Calculated properties

MgZnO2 (P4/mmm), N substituting for O (next to 4 Mg and 2 Zn), 1 in 16 by revPBE+U => net spin moment of the cell 1 μB, largest spin moment on one atom 0.408 μB
TiFe (R-3m) by rSCAN => calculated band gap 0.00 eV [expt.: TiFe (CsCl type, Pm-3m): band gap 0 eV (a metal, no gap)]
In5P4As (100) surface (Imm2), 4.2 Å film by DFT (PBE) => surface energy 0.45 J/m2
cubic Laves phase NbCr2, Nb_{Cr}^{×}, 24-atom cell, Cr-rich by MACE-MPA-0 (machine-learned potential) => formation energy 0.81 eV
Hf2TiCN2 (I4/mmm), V_{C}^{×}, 30-atom cell, from the pure elements by DFT (PBE) => formation energy 1.39 eV
Y2Si2O7, (110) slab, about 11 Å thick, with S for the outermost O by DFT (PBE) => electron affinity 2.41 eV
TiNbN2 (I41/amd) by optB86b-vdW => density of states within about 0.4 eV of the Fermi level 0.462 states/eV per atom
PbSiGe2 (Pmn21), neutral Ge vacancy (next to 1 Pb and 3 Si), 32-atom cell, from the pure elements by SevenNet-l3i5 (machine-learned potential) => formation energy 0.89 eV
Ga2Ge2O7 (001) surface (C2/c), 13.9 Å film by DFT (LDA) (remark: doubtful: it includes the strain energy of another functional's geometry) => surface energy 1.07 J/m2
AlB2-type NbB2 (P6/mmm) by AM05 => density of states within about 0.4 eV of the Fermi level 0.331 states/eV per atom
SnSSe (C2/m), isolated sheet, 2 layers by DFT (PBEsol) => ionization potential 6.10 eV
WVS4 (P-6m2), Nb_{W}, 1 in 4 by MACE-MPA-0 (machine-learned potential) (remark: doubtful: it includes the strain energy of another functional's geometry) => substitution energy -0.48 eV
beta-WP2 (010) surface, 11.1 Å film by DFT (PBE) => work function 5.05 eV
Cu2Sb-type Mn2As by DFT (r2SCAN) => calculated band gap 0.00 eV
WAlN2 (11-20) surface (P3m1), 5.9 Å film by DFT (PBEsol) => electron affinity 3.56 eV
TiBrCl (P4/nmm) by RPBE => calculated widest gap near the Fermi level 1.018 eV, calculated gap between filled and empty levels 1.018 eV
Ca2SnGe (010) surface (Amm2), 4.6 Å film by PET-OMAD-S (machine-learned potential) => surface energy 0.73 J/m2
In5AlP6 (Pmm2) by PET-OMat-S (machine-learned potential) => shear modulus (Hill average) 33.46 GPa, Young's modulus (Hill average) 85.09 GPa, Poisson's ratio (Hill average) 0.272, Vickers hardness (empirical estimate) 5.053 GPa, longitudinal speed of sound in a polycrystal 4.986 km/s, transverse speed of sound in a polycrystal 2.792 km/s
Au2Bi (Fd-3m) by DFT (r2SCAN) (remark: doubtful) => density of states within about 0.4 eV of the Fermi level 0.217 states/eV per atom
cubic PdSe2 (001) surface, 12.5 Å film by DFT (r2SCAN) => work function 5.05 eV [expt.: PdSe2 (puckered pentagonal layered, Pbca): work function 4.88 eV (film, 20 layers, Kelvin probe force microscopy)]
TaWN2 (P3m1), Mo_{W}, 25% Mo by DFT (LDA) => lattice constant a 3.032 Å, mean distance from the doped site to its 4 nearest neighbours 2.044 Å, change in volume per atom 0.144 %
KNaGeF6 (110) surface (F-43m), 11.7 Å film by DFT (PBE) => electron affinity 3.07 eV
Cu4Al3 (R-3m), (11-20) surface, 6.7 Å film by DFT (PBE) => calculated band gap 0.00 eV [expt.: bulk Cu4Al3 (monoclinic): band gap 0 eV (metallic, no gap)]
In2PAs (11-20) surface (P3m1), 8.4 Å film by HSE06@PBE => ionization potential 5.58 eV